Computed values

Compound, Space group, Case, measured, Theory, Remark, Result
Rh4Co2In2BC, I4/mmm, -, -, WC, -, density of states within about 0.2 eV of the Fermi level 0.569 states/eV per atom; spin polarisation near the Fermi level -48.28 %; largest spin moment on one atom 0.466 μB
Ta3W3Ru2, Immm, -, -, DFT (PBEsol), -, energy of formation -0.03 eV/atom
V4GaGeC2, "P-6m2, #187", -, -, MACE-MPA-0 (machine-learned potential), -, elastic constant C44 106.7 GPa; Poisson's ratio (Hill average) 0.273; longitudinal speed of sound in a polycrystal 6.832 km/s; transverse speed of sound in a polycrystal 3.816 km/s; elastic Debye temperature 554.7 K
FePdCu2, "I-4m2, #119", -, -, EAM (force field), -, bulk modulus 134 GPa
CaPAsO6, "P312, #149", -, -, HSE12, doubtful, hole mass (harmonic mean over directions) 5.149 m_e
Mo2Ag3Co3, "Amm2, #38", -, -, DFT (PBEsol), -, net moment 0.02 μB/atom
PtNiCu2Al6, "P3m1, #156", +0.5% biaxial strain in the (0001) plane, -, PET-OMat-S (machine-learned potential), -, "energy relative to the unstrained cell 0.581 meV/atom; mean in-plane stress, positive in tension 1.228 GPa"
ordered PbSr0.5Ca0.5Se2, "P2/m, #10", -, -, HSE06 hybrid DFT, -, computed smallest direct gap 2.052 eV; hole mass (harmonic mean over directions) 0.323 m_e
Pd2AuBi4, "R-3m, #166", at 1 GPa, -, MACE-MPA-0 (machine-learned potential), -, volume 25.4 Å³/atom
wurtzstannite Cu2HgGeS4, -, -, band gap = 1.6 eV (high-temperature orthorhombic), r²SCANh, -, computed smallest direct gap 1.067 eV
BaB6, "Pm-3m, #221", -, -, DFT (PBEsol), -, bulk modulus 151 GPa
Pd2AuMg, "P42/mmc, #131", -, -, DFT (PBEsol), -, density of states within about 0.4 eV of the Fermi level 0.301 states/eV per atom
GaAlTe3, "Cmc21, #36", -, -, rev-vdW-DF2, -, median energy of the optical transitions 3.291 eV; hole mass (harmonic mean over directions) 0.496 m_e
Nb3MnFe2, "P4/mmm, #123", -, -, DFT (PBEsol), -, energy of formation -0.10 eV/atom
Ni5Co2SiGe3, "P3m1, #156", +1.8% shear strain between [1-100] and [11-20], -, PBEsol+DMFT, -, largest lasting moment of a d shell in the paramagnet 0.257 μB; largest instantaneous moment of a d shell 1.427 μB; mass enhancement of the quasiparticles 1.404
Ba3BiAs4, "Immm, #71", +2.25% uniaxial strain along [001], -, r2SCAN meta-GGA, -, longest distance from As to its first shell of neighbours 2.445 Å; mean transverse strain -0.658 %
LaBiIn2O6, "Pmn21, #31", +1% biaxial strain in the (010) plane, -, DFT (PBEsol), -, computed band gap 2.77 eV
SnSe, "P-6m2, #187", -, SnSe (Fm-3m): volume = 27.27 Å³/atom (diffraction), DFT-LDA, -, volume 25.2 Å³/atom
YRh2GaPb, "P4/nmm, #129", -, -, r2SCAN meta-GGA, -, lowest optical phonon at the zone centre (negative if imaginary) 37.29 cm⁻¹
Os4Pt5, "I4/mmm, #139", -, -, r2SCAN meta-GGA, -, density of states within about 0.2 eV of the Fermi level 0.917 states/eV per atom; shear modulus (Hill average) 153.7 GPa; Young's modulus (Hill average) 397.7 GPa; elastic constant C11 506.1 GPa; elastic constant C12 211.5 GPa; elastic constant C13 235.2 GPa
ordered Cd0.6Hg0.2Zn0.2S, "R3m, #160", -, -, mBEEF, -, hole mass (harmonic mean over directions) 0.399 m_e
In2ZrCl6, P-31m, -, -, DFT-LDA, -, energy of formation -1.54 eV/atom
Pb3STeSe, "C2/m, #12", -2.4% biaxial strain in the (100) plane, -, r²SCANh, -, computed band gap 0.78 eV
ZrVO4, "P2/c, #13", spins ferromagnetic, -, DFT (PBEsol), -, energy of formation -2.98 eV/atom
ordered NaTaSe1.5S0.5, "P3m1, #156", +1% biaxial strain in the (0001) plane, -, GLLB-SC, -, hole mass (harmonic mean over directions) 0.771 m_e
ordered Mg0.2Cd0.8S0.8Te0.2, "R3m, #160", -1.2% uniaxial strain along [0001], -, HSE06 hybrid DFT, -, "computed smallest direct gap 0.906 eV; energy relative to the unstrained cell 0.781 meV/atom; uniaxial stress, positive in tension -0.778 GPa"
Zr4PtCu, "I422, #97", -, -, LAK, doubtful: it includes the strain energy of another functional's geometry, energy of formation -0.45 eV/atom
SrCaNI, "P-3m1, #164", -, -, HSE06 hybrid DFT, -, density 4.490 g/cm³; mean distance to the nearest neighbour 2.761 Å; lattice constant a 3.899 Å; lattice constant c 15.09 Å; shortest distance from Ca to another atom 2.540 Å
Sr2GeS3, "C2/c, #15", -, -, HSE06 hybrid DFT, -, energy of formation -1.58 eV/atom
Sc6Cu2ZnAg3, "I4mm, #107", -, -, SevenNet-l3i5 (machine-learned potential), -, shear modulus (Hill average) 23.61 GPa; Young's modulus (Hill average) 64.24 GPa; elastic constant C11 112.1 GPa; elastic constant C12 53.71 GPa; elastic constant C13 66.57 GPa; elastic constant C33 93.30 GPa
TiMn2Se6, "P-3m1, #164", at 1 GPa, -, r²SCAN+rVV10, -, density of states within about 0.2 eV of the Fermi level 0.300 states/eV per atom; spin polarisation near the Fermi level 63.49 %; largest spin moment on one atom 3.369 μB
C9H11ClN2O, "P-1, #2", at 1.5 GPa, "C9H11ClN2O (P-1) at ambient pressure: volume = 10.41 Å³/atom (293 K, diffraction)", PET-OMAD-S+D3(BJ) (machine-learned potential), -, volume 8.6 Å³/atom